- HfMo3C2N2 [P-3m1]: MACE-MPA-0 (machine-learned potential) lowest q = 0 optical phonon frequency ν_opt (minus sign if imaginary) 54.41 cm-1
- ScRh2Ni [P4/mmm]: DFT-HSE06 C13 155.9 GPa, C33 258.4 GPa, C44 110.5 GPa, ν (Hill average) 0.301, polycrystalline longitudinal sound velocity 5.751 km/s, transverse sound velocity vt of the polycrystalline aggregate 3.069 km/s
- Ba2ScLiO4 [P4/mmm]: r2SCAN+D3(BJ)-ATM enthalpy of formation -3.0 eV per atom
- InP [I4/m], external pressure of 0.5 GPa: DFT-PBEsol volumetric strain -0.998 %
- ScV3O4Br4 [Fmm2]: rVV10 bulk modulus K 44 GPa
- Cu2NiCo [P4/mmm]: LDA (VWN) net magnetic moment μ 0.6 Bohr magnetons per atom
- ScPt [Cmcm]: DFT-PBEsol computed energy band gap 0.0 eV; vs experiment: ScPt (CsCl type, Pm-3m): band gap = 0 eV (a metal, no gap)
- YGaAl2N4 [Pmm2]: optPBE-vdW volume 13 A^3/atom
- Ag2CdGeS4 [I-42m]: DFT-PBEsol volume 22 A^3/atom
- SrHg2Ge2 [I4/mmm], fixed SrHg2In2 cell: DFT-PBEsol density of states N(E) averaged over approximately EF ± 0.2 eV 0.328 states/eV per atom
- Y2ZnGa3 [P3m1]: DFT-PBEsol enthalpy of formation -0.7 eV per atom
- In2Te5 [C2/m], uniaxial [010] strain of +2.25%, laterally clamped: rVV10 (remark: without LO-TO splitting) maximum zone-center phonon frequency (no LO-TO splitting) 181 cm-1
- InGaPSb [Cc]: DFT-r2SCAN maximum zone-centre vibrational frequency of the computational cell 343.7 cm-1, ΔE_mix vs. I-42d In2PSb and I-42d Ga2PSb 8.653 meV/atom
- CdSnAsSb [R3m]: rSCAN density of states N(E) averaged over approximately EF ± 0.2 eV 0.041 states/eV per atom
- SrBeSbH [P3m1], uniaxial [0001] strain of +3%, laterally clamped: DFT-PBEsol lowest q = 0 optical phonon frequency ν_opt (minus sign if imaginary) 117.1 cm-1
- CdPbF6 [R-3], +3% biaxial strain in (0001), no Poisson relaxation: DFT (LDA) lowest q = 0 optical phonon frequency ν_opt (minus sign if imaginary) 71.84 cm-1
- Zn3CdO2SeS [P1]: DFT-r2SCAN (remark: doubtful) average electronic part of the relative permittivity 5.861, static refractive index n(0) averaged over directions 2.421
- Ba2NaIn [Fm-3m]: r2SCAN+D4 enthalpy of formation -0.3 eV per atom
- Ba2Rh2Si3Ge3 [C2]: DFT-PBEsol density of states N(E) averaged over approximately EF ± 0.2 eV 0.404 states/eV per atom
- NaZnAsO4 [I-4], -1% uniaxial strain along [100]: DFT (LDA) volume 13 A^3/atom
- KLaIn2I5Cl [P1]: DFT (LDA) (remark: doubtful: it includes the strain energy of another functional's geometry) enthalpy of formation -1.4 eV per atom
- KGaGeSeS3 [P1]: DFT-r2SCAN (remark: without LO-TO splitting) maximum zone-center phonon frequency (no LO-TO splitting) 384 cm-1
- Al3PSb2 [Imm2], +1.5% biaxial strain in the (001) plane: DFT-r2SCAN lowest q = 0 optical phonon frequency ν_opt (minus sign if imaginary) 74.10 cm-1, isotropic average of the lattice thermal conductivity tensor at room temperature 36.17 W/mK, Tr(κL)/3 at room temperature with zero isotopic mass variance 37.11 W/mK
- Zn6S2TeSe3 [P1], +1.5% uniaxial strain along [001], other dimensions held: DFT-r2SCAN εs 10
- InAl2NAs2 [Immm]: PET-OMAD-S (machine-learned potential) enthalpy of formation -0.2 eV per atom
- Sb4O7 [P-1]: DFT (LDA) computed Eg (direct) 2.593 eV
- HfNb3Se6 [R-3]: DFT-PBEsol direction-averaged hole mass mh (harmonic mean) 1.280 m0, Hill-averaged shear modulus GH 38.99 GPa, VRH-averaged elastic modulus E 94.92 GPa, C11 93.24 GPa, C12 24.84 GPa
- cubic MgZrF6: SCAN volume 16 A^3/atom
- Ta3Ga [P4/mmm]: DFT-PBEsol enthalpy of formation -0.2 eV per atom
- SiP [R3m]: PBEsol0 computed energy band gap 1.4 eV; vs experiment: SiP (Cmc21): band gap = 1.71 eV
- Cu2YBiO6 [R3]: DFT-r2SCAN (remark: doubtful) lowest q = 0 optical phonon frequency ν_opt (minus sign if imaginary) 111.2 cm-1
- Ag3Te2 [P-3m1]: DFT-PBEsol (remark: without LO-TO splitting) maximum zone-center phonon frequency (no LO-TO splitting) 130 cm-1